Simulation summary

Sr3Cu2Sc2O5S2 [I4/mmm, #139]
functional: HSE06+D3
a-axis lattice constant: 4.030 angstrom
c lattice constant: 25.325 angstrom
measured: a = 4.07, c = 26.02 Å (powder X-ray diffraction)